DFT results

When the W_Mn defect in cubic CrMnFeGa [F-43m] (1 in every 8 substituted) is calculated with hybrid DFT (HSE06) (remark: doubtful: it includes the strain energy of another functional's geometry), the substitution energy is 0.20 eV.
When the V_Sb^0 defect (site 2 of 2) in orthorhombic CsRbLi4Sb2 [Pmm2] (32-atom supercell) is calculated with HISS, the largest spin moment on one atom is 0.032 μB.
We ran DFT (r2SCAN) on trigonal Sr2MgH6 [P-3m1] and found that its reflectance at 589 nm is 13.36 %, its refractive index at 589 nm is 2.152, its extinction coefficient at 589 nm is 0.000, its refractive index at 193 nm is 1.945 and its extinction coefficient at 193 nm is 1.639.
When a (100) slab of Mg3Si2 (≈8 Å thick, Mg → In substitution at the outermost Mg sites) is calculated with PBEsol+D3(BJ), the work function is 3.88 eV.
When Ba2PtAs2 [C2/m] is calculated with DFT (PBEsol), the energy of formation is -1.01 eV/atom.
We ran M08-HX on orthorhombic VOF2 [Pnn2] and found that its theoretical gap between filled and empty levels is 8.299 eV and its largest spin moment on one atom is 1.070 μB.
We ran r2SCAN+D4+SOC on monoclinic In4Ga2Sb5P [C2] (remark: doubtful: it includes the strain energy of another functional's geometry) and found that its energy of mixing from In2GaSb3 and In2GaP3 in the C2/m structure is 5.589 meV/atom.
When monoclinic Sr4SiGe3F4 [Pm] is calculated with PET-MAD-S 1.6+D3(BJ) (machine-learned potential), the transverse speed of sound in a polycrystal is 2.837 km/s and the elastic Debye temperature is 343.8 K.
When the Br_Se defect (next to 2 Ta and 1 Zr) in triclinic Zr2TaSe6 [P-1] (1 in every 24 substituted) is calculated with rVV10, the density of states within about 0.4 eV of the Fermi level is 0.330 states/eV per atom.
We ran hybrid DFT (HSE06) on the (100) surface of tetragonal YTaGe [P4/nmm] (6.0 Å slab) and found that its theoretical band gap is 0.00 eV.
When Zr3Sn [Cmcm] is calculated with PET-OMat-S (machine-learned potential), the volume is 22.4 Å³/atom. In the lab, Zr3Sn (Pm-3n) shows a volume of 22.31 Å³/atom (diffraction).
We ran DFT (PBEsol) on Cd3Zn2S2Te3 [R3m] and found that its elastic constant C44 is 14.73 GPa, its Poisson's ratio (Hill average) is 0.347, its longitudinal speed of sound in a polycrystal is 3.622 km/s, its transverse speed of sound in a polycrystal is 1.752 km/s and its elastic Debye temperature is 193.7 K.
We ran mBEEF on tetragonal Sr2La6LiMg3 [I4mm] (remark: doubtful: it includes the strain energy of another functional's geometry) and found that its energy of mixing from SrLa3Mg2 and SrLa3Li2 in the P4/mmm structure is 1.857 meV/atom.
We ran PET-OMat-S (machine-learned potential) on BaZnSn [Cmcm] and found that its volume is 32.4 Å³/atom. In the lab, BaZnSn (P63/mmc) shows a volume of 31.37 Å³/atom (diffraction).
We ran DFT (PBEsol) on the Pd_Ta defect in M-YTaO4 [C2/c] (1 in every 4 substituted) and found that its substitution energy is 10.86 eV.
When tetragonal ordered CoGa0.8Al0.2 [P4/mmm] is calculated with HSEsol, the density of states within about 0.2 eV of the Fermi level is 0.254 states/eV per atom.
When a 2D slab of Re2SSeTe2 is calculated with hybrid DFT (HSE06), the ionization energy is 5.46 eV.
When the Cu_i^0 defect in monoclinic InGa2B2Sb5 [Cm] (30-atom supercell) is calculated with hybrid DFT (HSE06), the density of states within about 0.4 eV of the Fermi level is 0.140 states/eV per atom.
We ran DFT (r2SCAN) on the V_Al^0 defect (13-fold site) in tetragonal TiNi2Al5 [I4/mmm] (32-atom supercell) and found that its mean outward shift of the defect site's first shell of neighbours is -0.019 Å and its largest shift of a host atom is 0.059 Å.
When the Tl_In defect in tetragonal Ba2Mg4InGa3 [P-4m2] (1 in every 4 substituted) is calculated with mBEEF, the density of states within about 0.4 eV of the Fermi level is 0.606 states/eV per atom.
When the (001) surface of B1 CrN (6.1 Å slab) is calculated with DFT (LDA) (remark: not the ground state), the net moment is 0.75 μB/atom.
We ran r2SCAN+SOC on the Zn_Ga defect (site 1 of 5) in orthorhombic Ba2CuGa7 [C222] (1 in every 21 substituted) and found that its density of states within about 0.4 eV of the Fermi level is 0.359 states/eV per atom.
We ran DFT (r2SCAN) on a (100) film of TiPt5 (about 10 Å thick, with Cu for the outermost Pt) and found that its density of states within about 0.2 eV of the Fermi level is 0.661 states/eV per atom.
When the Mg_Ge defect in trigonal NbGe2 [P3212] (1 in every 18 substituted) is calculated with DFT (r2SCAN), the substitution energy is 0.37 eV.